Simulation summary

At the GGA-PBE level, Ni4GeSi (P-6m2) shows an atomic volume of 11.5 Å³/atom. According to GGA-PBEsol, wurtzite ILi has an atomic volume of 31.8 Å³/atom. In experiments on ILi (Fm-3m), the volume is 27.00 Å³/atom (diffraction). At the SevenNet-0 (machine-learned potential) level, wurtzite CdSe (#186) shows an atomic volume of 30.0 Å³/atom. Measurements on it find a volume of 28.05 Å³/atom (diffraction). According to GGA-PBEsol, C3NZr4 (#166) (ε_biax = -1.5% in the (0001) plane) has an atomic volume of 12.2 Å³/atom. According to SevenNet-l3i5 (machine-learned potential), CO2Sn2 (#119) (pressurized to 3 GPa) has an atomic volume of 14.7 Å³/atom. At the GGA-PBEsol level, potassium tungsten oxide (K2WO4) (#12) (ε_biax = +1.6% in the (001) plane) shows an atomic volume of 18.6 Å³/atom. When unstrained K2WO4 (C2/m) is measured, the volume is 18.36 Å³/atom (diffraction). According to GGA-PBEsol, aluminum gallium sulfide (AlGaS3) (#12) has an atomic volume of 19.1 Å³/atom. At the TPSS level, D023 HfAl3 (I4/mmm) shows an atomic volume of 16.9 Å³/atom. According to PET-OMat-S (machine-learned potential), magnesium cadmium zinc selenide (MgCd2ZnSe4) (#8) has an atomic volume of 27.5 Å³/atom. At the GGA-PBEsol level, Cl6Cs2NaSb (#123) (P4/mmm-ordered, unlike-pair fraction 33%) shows an atomic volume of 31.5 Å³/atom. According to r²SCAN+rVV10, TiS2 (P-3m1) (-1.5% biaxial strain in the (0001) plane) has an atomic volume of 18.8 Å³/atom. When unstrained TiS2 (P-3m1) is measured, the volume is 19.14 Å³/atom (diffraction). According to PET-OMat-S (machine-learned potential), orthorhombic perovskite NaO3Ta (#62) (uniaxial strain ∥ [001]: +2%) has an atomic volume of 12.3 Å³/atom. Experimentally, unstrained NaO3Ta (Pnma) has a volume of 12.54 Å³/atom (diffraction).